* ordered WS₁.₅Te₀.₅, vanadium replacing tungsten (next to 5 S and 1 Te) in a sheet, 1 out of 12: HISS calculated max. energy gap near EF 0.770 eV, calculated energy separation between the highest filled and lowest empty states 0.662 eV, total magnetic moment per cell 1 Bohr magnetons, maximum site-projected spin moment 1.464 Bohr magnetons
* SiO₂ (P1), vanadium replacing silicon (site 2 of 4), 1 out of 16: r²SCANh calculated max. energy gap near EF 2.548 eV, calculated energy separation between the highest filled and lowest empty states 2.251 eV, total magnetic moment per cell 1 Bohr magnetons, maximum site-projected spin moment 0.793 Bohr magnetons [lab value: undoped SiO2 (phase not stated): band gap = 9.0 eV (indirect)]
* hafnium vanadium oxide Hf₃VO₈ (C2/m), neutral oxygen vacancy (Vac_O) (site 1 of 3), supercell of 36 atoms: PBE0 (remark: doubtful: the result may owe much to the strain of another method's geometry) calculated max. energy gap near EF 1.550 eV, calculated energy separation between the highest filled and lowest empty states 1.550 eV
* CoZnSnO4 (Imma): SCAN+rVV10 calculated max. energy gap near EF 0.523 eV, calculated energy separation between the highest filled and lowest empty states 0.523 eV
* cesium yttrium indium bromide CsYIn₂Br₆ (R3), neutral indium interstitial (Inᵢ), supercell of 30 atoms: HSE06 calculated max. energy gap near EF 2.652 eV, calculated energy separation between the highest filled and lowest empty states 0.068 eV, total magnetic moment per cell 1 Bohr magnetons, maximum site-projected spin moment 0.161 Bohr magnetons
* tetragonal LaVO4 (I41/amd), Sc substituting for V, 1 in 6: EV93 (remark: doubtful: the moment doesn't fit the electron count, so bands are partly filled on this k-mesh) calculated max. energy gap near EF 3.083 eV, calculated energy separation between the highest filled and lowest empty states 0.000 eV [lab value: LaVO4 (P21/c): optical gap = 3.4 eV (roughly, from a Tauc plot that assumes an indirect gap, at room temperature, by diffuse reflectance, on a polycrystal)]
* magnesium scandium tantalum oxide MgScTaO₅ (Amm2): HSE06 calculated max. energy gap near EF 5.412 eV, calculated energy separation between the highest filled and lowest empty states 5.412 eV
* ordered WSe₀.₅Te₁.₅, sheet: HSE06 calculated max. energy gap near EF 1.593 eV, calculated energy separation between the highest filled and lowest empty states 1.593 eV
* CrPO₅, nitrogen replacing phosphorus (N_P) in a sheet, 1 out of 4: PBEsol calculated max. energy gap near EF 1.175 eV, calculated energy separation between the highest filled and lowest empty states 1.175 eV
* wurtz-stannite Cu₂CdSiSe₄, arsenic replacing silicon (As_Si), 1 out of 4: HSE06 calculated max. energy gap near EF 0.992 eV, calculated energy separation between the highest filled and lowest empty states 0.000 eV
* Cd7ZnS5Se3 (P3m1), P substituting for Se (site 1 of 3), 1 in 9: LDA calculated max. energy gap near EF 0.274 eV, calculated energy separation between the highest filled and lowest empty states 0.000 eV
* strontium aluminum hafnium oxide Sr₃Al₂Hf₃O₁₂ (R3), neutral antisite hafnium on the aluminum sublattice (Hf_Al) (site 2 of 2), supercell of 40 atoms: HSE06 (remark: doubtful: the moment doesn't fit the electron count, so bands are partly filled on this k-mesh) calculated max. energy gap near EF 5.615 eV, calculated energy separation between the highest filled and lowest empty states 0.000 eV, total magnetic moment per cell 0.750 Bohr magnetons, maximum site-projected spin moment 0.082 Bohr magnetons
* ScMnF5 (C2/c): HSE06 calculated max. energy gap near EF 5.551 eV, calculated energy separation between the highest filled and lowest empty states 5.551 eV, maximum site-projected spin moment 4.383 Bohr magnetons
* lead cadmium sulfide Pb₃CdS₄ (Imm2), indium replacing lead (In_Pb) (5-fold site), 1 out of 9: HSE06 (remark: doubtful: the moment doesn't fit the electron count, so bands are partly filled on this k-mesh) calculated max. energy gap near EF 0.784 eV, calculated energy separation between the highest filled and lowest empty states 0.000 eV, total magnetic moment per cell 0.750 Bohr magnetons, maximum site-projected spin moment 0.159 Bohr magnetons
* Cs₂CO₃ (P2₁/c), phosphorus replacing oxygen (P_O) (site 1 of 3), 1 out of 12: HSE06 (remark: doubtful) calculated max. energy gap near EF 2.028 eV
* lithium titanium oxide Li₂Ti₃O₇ (P2₁/m): HSE06 calculated max. energy gap near EF 4.808 eV, calculated energy separation between the highest filled and lowest empty states 4.808 eV
* ordered Sn₀.₅Si₀.₅O₂ (Cmmm), neutral interstitial fluorine atom (Fᵢ), supercell of 24 atoms: r²SCAN calculated max. energy gap near EF 1.796 eV, calculated energy separation between the highest filled and lowest empty states 1.796 eV
* ordered InP₀.₅As₀.₅ (Pmm2), neutral phosphorus vacancy (V_P) (site 2 of 3), supercell of 32 atoms: HSE06 calculated max. energy gap near EF 0.408 eV, calculated energy separation between the highest filled and lowest empty states 0.000 eV
* zirconium molybdenum oxide ZrMo₂O₈ (C2/m), scandium replacing zirconium (Sc_Zr), 1 out of 4: HSE06 (remark: doubtful: the k-mesh, or the interpolation on it, may be too coarse) calculated max. energy gap near EF 4.235 eV, calculated energy separation between the highest filled and lowest empty states 0.214 eV
* ordered In₀.₃₇₅Ga₀.₂₅Al₀.₃₇₅As (P222), tin replacing indium (Sn_In) (site 2 of 3), 1 out of 6: HSE06 calculated max. energy gap near EF 1.070 eV, calculated energy separation between the highest filled and lowest empty states 0.000 eV
* β-PbO (Pbcm): HSE06 calculated max. energy gap near EF 2.855 eV, calculated energy separation between the highest filled and lowest empty states 2.855 eV [lab value: band gap = 2.8 eV (massicot)]
* HfGe4SiN8 (R3m): HSE06 calculated max. energy gap near EF 2.746 eV, calculated energy separation between the highest filled and lowest empty states 2.746 eV
* K2Pb2O3 (I213), Sn substituting for Pb, 1 in 8: HSE06 calculated max. energy gap near EF 2.215 eV, calculated energy separation between the highest filled and lowest empty states 2.215 eV
* YHBrI, sheet: PBEsol calculated max. energy gap near EF 3.421 eV, calculated energy separation between the highest filled and lowest empty states 3.421 eV